First-principles data

Crystal  Symmetry  Case  Method  Result  expt.
3R-InSe  -  -  rev-vdW-DF2  ρ 5.39 g/cm³; energy relative to competing phases -22 meV per atom  density 5.53 g/cm³ (rhombohedral)
tetragonal LuTa3C3N  P4/nmm  -  LDA  formation energy per atom -1.0 eV atom⁻¹  -
tetragonal BaMg2Ir2  P4/mmm  -  PBEsol  total magnetic moment per atom 0.0 μ_B/atom  -
monoclinic Pb2BiO2  P21/m  -  rev-vdW-DF2  volume per atom 25 A^3/atom  -
tetragonal LiBH4  I-4  -  a learned potential, harmonic, on a structure that the potential relaxed and DFT didn't  lowest zone-center optical phonon frequency (MLIP, imaginary shown as negative) 93 cm-1; MLIP highest zone-center phonon frequency without the non-analytical correction 2454 cm-1; lowest cell-doubling zone-boundary phonon frequency (MLIP, imaginary modes shown as negative) -164 cm-1; wavenumber of the largest imaginary mode from a machine-learned force field (written as negative, 0 if absent) -164 cm-1; upper limit of the phonon spectrum predicted by an ML potential 2485 cm-1  -
orthorhombic SrBr2  Pnma  -  r2SCAN+rVV10  volume per atom 30 A^3/atom  SrBr2 (P4/n): volume 32.22 Å³/atom (diffraction)
rhombohedral CuAlAsI  R3m  -  HSE06  volume per atom 25 A^3/atom  -
tetragonal K2BaI4  I-42d  -  r2SCAN+rVV10  formation energy per atom -1.9 eV atom⁻¹  -
ThZnPN  R-3m  -  PBEsol  electronic contribution to the dielectric constant 11.48; frequency of the lowest-lying optic mode at the zone centre 74 cm-1; highest optical phonon frequency for q → 0 including the nonanalytic term 595 cm-1; mean infrared-active phonon frequency 220 cm-1  -
tetragonal TaGa3  I4/mmm  -  PBEsol  total magnetic moment per atom 0.0 μ_B/atom  -
cubic Sr3Cd3Sb4  I-43d  -  r2SCAN+rVV10  total magnetic moment per atom 0.0 μ_B/atom  -
ilmenite-type NaNbO3  R-3  -  HSE06  theoretical direct gap E_g^dir 5.66 eV  NaNbO3 (Pbcm): smallest direct gap 4.45 eV (295 K, spectroscopic ellipsometry)
CsNa2TaO4  P3121  temperature: 300  Boltzmann equation in r2SCAN  lattice thermal conductivity (κ_xx + κ_yy + κ_zz)/3 at 300 K in r2SCAN 1.62 W/(m·K); worst-direction phonon thermal conductivity k_ph at 300 K (Boltzmann transport, r2SCAN) 1.61 W/(m·K); max-to-min anisotropy ratio of the phonon thermal conductivity at 300 K from r²SCAN BTE calculations 1.00; average phonon broadening relative to mode frequency at 300 K from the BTE with the r2SCAN functional 3.2 %; Wigner coherence term as a fraction of the total lattice thermal conductivity at 300 K (r2SCAN, Boltzmann transport) 17 %  -
rhombohedral Li7P2Cl  R3m  -  r²SCAN  ρ 1.47 g/cm³; cohesion energy 2.92 eV atom⁻¹  -
tetragonal Mg2NF  I41/amd  -  r²SCAN  total magnetic moment per atom 0.0 μ_B/atom  -
tetragonal ZrAuIn2  P4/mmm  -  r²SCAN  phonon-limited resistivity at 300 K along the most conductive direction (r2SCAN) 17.72 μΩ-cm  -